Simulation summary

* CuGaO₂ (No. 160), uniaxial strain ∥ [1-100]: -0.5%: DFT-PBEsol density of states within about 0.2 eV of the Fermi level 0.357 states/eV per atom, mean Fermi velocity 1.781 10⁵ m/s, energy relative to the unstrained cell 0.064 meV/atom, uniaxial stress, positive in tension -0.256 GPa
* YbGeP₂ (No. 156), at 2 GPa: DFT-PBEsol lattice constant a 4.296 Å, lattice constant c 5.502 Å, density 5.808 g/cm³, mean distance to the nearest neighbour 2.503 Å, shortest distance from P to its first shell of neighbours 2.380 Å, longest distance from P to its first shell of neighbours 2.802 Å
* rock-salt NbC (Fm-3m), -2.4% biaxial strain in the (001) plane, other dimensions held: DFT-PBEsol mean distance to the nearest neighbour 2.168 Å, shortest distance from C to its first shell of neighbours 2.168 Å, longest distance from C to its first shell of neighbours 2.221 Å
* MnSe (No. 216), non-spin-polarized: AM05 (remark: doubtful: it includes the strain energy of another functional's geometry) energy relative to the ferromagnetic start 803.7 meV per Mn atom
* Sc2ZnSiO6 (P21/c): DFT-PBEsol mean electron mass 2.09 electron masses
* CuAlO2 (P3m1): DFT-PBEsol lattice constant a 3.046 Å, lattice constant c 5.439 Å, density 4.657 g/cm³, mean distance to the nearest neighbour 1.825 Å [measured: CuAlO2 (delafossite, R-3m): density 5.06 g/cm³]
* ordered Ge₂.₅Si₀.₅N₄ (No. 166), +3% (0001) biaxial strain, out-of-plane dimension fixed: HSE06@PBE calculated band gap 2.8 eV
* In₅GaTe₆, 2D sheet: DFT-PBEsol calculated smallest direct gap 1.565 eV
* ordered Hf₀.₇₅Ti₀.₂₅O₂ (No. 71), +3% uniaxial deformation along [100], cell otherwise fixed: DFT-PBEsol mean distance to the nearest neighbour 2.030 Å, shortest distance from Ti to its first shell of neighbours 2.002 Å, longest distance from Ti to its first shell of neighbours 2.021 Å
* 4H hexagonal Ag: DFT-PBEsol volume 17 Å³ per atom [measured: volume 18.04 Å³/atom (diffraction)]
* Tl₃AsSe₂S (No. 8): DFT-PBEsol shortest distance from Se to its first shell of neighbours 2.427 Å, longest distance from Se to its first shell of neighbours 2.427 Å
* CoPtSi₂ (No. 4): revPBE (remark: doubtful: it includes the strain energy of another functional's geometry) energy of formation -0.4 eV per atom
* Ti₅Sn₃ (No. 193): BLYP energy of formation -0.2 eV per atom
* IrAgCdSn (No. 4), biaxially strained by +0.8% in the (100) plane: PET-OMAD-S (machine-learned potential) volume 18 Å³ per atom
* ordered AlP₀.₅As₀.₅ (No. 156): mBJ calculated band gap 2.4 eV
* Li₃SI (No. 146): WC hole mass (harmonic mean over directions) 0.748 m_e